Crystal & Symmetry & System & Method & Remark & Result & experimental value \\
\hline
BaPtN & P42/mmc & - & PBEsol & - & c$_{33}$ 124.8 GPa; c$_{44}$ 33.44 GPa; polycrystalline Poisson's ratio ν (Hill average) 0.310; polycrystalline P-wave velocity 4.180 km/s; transverse sound velocity v$_t$ of the polycrystalline aggregate 2.195 km/s; Debye temperature from elastic wave velocities 267.5 K & - \\
YBS$_3$ & C2/m & - & r2SCAN & - & static dielectric constant 13.8 & - \\
Co$_4$NbV$_3$ & I4/mmm & - & r2SCAN+rVV10 & - & density of states N(E) averaged over approximately E$_F$ ± 0.2 eV 1.088 states/eV per atom & - \\
HfTiS$_3$Se & Cm & - & r2SCAN+D3(BJ) & - & formation energy -1.66 eV/atom & - \\
4H-Ag & P6$_3$/mmc & +2% (0001) biaxial strain & PET-OMAD-S (machine-learned potential) & - & strain energy E$_s$ 6.566 meV atom⁻¹; mean in-plane stress σ$_∥$ (positive = tensile) 3.214 GPa & - \\
LaPbO2Cl & I4mm & - & HSE06 & - & formation energy -2.44 eV/atom & - \\
NiAs-type TiS & - & under +4.5% shear between [11-20] and [1-100] & r2SCAN & without LO-TO splitting & highest-frequency Γ mode without LO–TO splitting 346 cm⁻¹ & - \\
Ir$_2$CuAgAl$_4$ & C222 & - & HSE06 & - & bulk modulus B$_0$ 184 GPa & - \\
Ca$_2$La$_4$CoNi$_3$ & Cm & -2% (001) biaxial strain & PBEsol & - & lowest zone-center optical phonon frequency (negative if imaginary) 55.91 cm⁻¹ & - \\
ScCu$_3$Ga$_2$O$_6$ & P-3m1 & - & PET-MAD-S 1.6 (machine-learned potential) & - & c$_{44}$ 29.64 GPa; polycrystalline Poisson's ratio ν (Hill average) 0.336; polycrystalline P-wave velocity 6.491 km/s; transverse sound velocity v$_t$ of the polycrystalline aggregate 3.224 km/s; Debye temperature from elastic wave velocities 477.1 K & - \\
TiCu$_2$ & P4/nmm & - & r2SCAN+rVV10 & - & formation energy -0.06 eV/atom & - \\
rock-salt BaO & Fm-3m & +1% biaxial strain in the (110) plane & LDA & - & strain energy E$_s$ 1.879 meV atom⁻¹; mean in-plane stress σ$_∥$ (positive = tensile) 1.473 GPa & - \\
quartz (SiO$_2$) & P3$_2$21 & under +6.75% shear between [1-100] and [0001] & RS-DDH & - & calculated direct band gap 10.28 eV & unstrained SiO2 (P42/mnm): optical gap 8.75 eV (single crystal, 290 K, optical absorption threshold) \\
K$_2$HfH$_6$ & P-62m & +1% (0001) biaxial strain & PBEsol & - & static dielectric constant 7.3 & - \\
In2AlGaSe4 & P1 & - & WC & doubtful: it includes the strain energy of another functional's geometry & formation energy -0.51 eV/atom & - \\
AlB$_2$P$_2$As & Imm2 & pressurized to 5 GPa & rSCAN & - & average volume per atom 14.4 Å^3/atom & - \\
Hf$_2$TiZrN$_4$ & P2/m & at the lattice parameters of Hf$_2$TiNbN$_4$ & PBEsol & - & total EPC strength λ 0.666; electron mean free path at 300 K 5.225 nm & - \\
Nb$_2$MoIr & Fm-3m & - & PET-OMAD-S (machine-learned potential) & - & bulk modulus B$_0$ 233 GPa & - \\
In$_3$Ga$_4$As$_7$ & R3m & - & PET-OMat-S+D3(BJ) (machine-learned potential) & - & formation energy -0.21 eV/atom & - \\
Cs3AuIBr & Imm2 & - & HSE06 & - & maximum zone-centre phonon frequency ω$_{max}$ of the modelled cell 74.20 cm⁻¹; energy relative to the composition-weighted average of Cs$_3$AuI$_2$ and Cs$_3$AuBr$_2$ in their Immm forms 3.358 meV atom⁻¹ & - \\
Sc4SiGeS2 & I-4m2 & - & SCAN+rVV10 & - & formation energy -1.52 eV/atom & - \\
NbPt$_2$S$_6$ & C2/m & - & r2SCAN+rVV10 & - & lowest zone-center optical phonon frequency (negative if imaginary) -93.77 cm⁻¹ & - \\
ScGeSe$_3$ & R-3 & - & LDA & - & average volume per atom 23.5 Å^3/atom & - \\
TiV & P21/m & - & WC & - & calculated electronic band gap 0.00 eV & - \\
BaSrPdPtH$_8$ & Cm & - & PBEsol & - & directionally averaged hole effective mass (harmonic mean) 0.483 m_e; modulus of rigidity (Hill average) 16.81 GPa; Young's modulus (Voigt–Reuss–Hill average) 44.06 GPa; maximum zone-centre phonon frequency ω$_{max}$ of the modelled cell 2082 cm⁻¹; energy relative to the composition-weighted average of Ba$_2$PdPtH$_8$ and Sr$_2$PdPtH$_8$ in their C2/m forms 1.600 meV atom⁻¹; polycrystalline Poisson's ratio ν (Hill average) 0.311 & - \\
CaLa$_2$GeN & P4/mmm & - & PBEsol & - & lowest zone-center optical phonon frequency (negative if imaginary) 69.62 cm⁻¹ & - \\
rhombohedral ordered CdS$_{0.2}$Se$_{0.2}$Te$_{0.6}$ & R3m & +1.6% uniaxial deformation along [0001], cell otherwise fixed & DD-r2SCANH & - & calculated electronic band gap 1.22 eV & - \\
Mg$_2$ZnN$_2$ & I4/mmm & pressurized to 4 GPa & LC-ωPBE & - & calculated direct band gap 6.240 eV & - \\
Ga3AlPAs3 & Pmm2 & +0.75% uniaxial strain along [010] & PBEsol & doubtful & static dielectric constant 14.0 & - \\
wurtzite Si$_{0.5}$Ge$_{0.5}$ & - & -2.4% (0001) biaxial strain & MS1 & - & average volume per atom 20.3 Å^3/atom & - \\
MnFe7 & Fm-3m & - & HSE06 & - & average volume per atom 13.2 Å^3/atom & - \\
ordered In$_{0.5}$Ga$_{0.5}$Se & P3m1 & - & LDA & without LO-TO splitting & highest-frequency Γ mode without LO–TO splitting 273 cm⁻¹ & - \\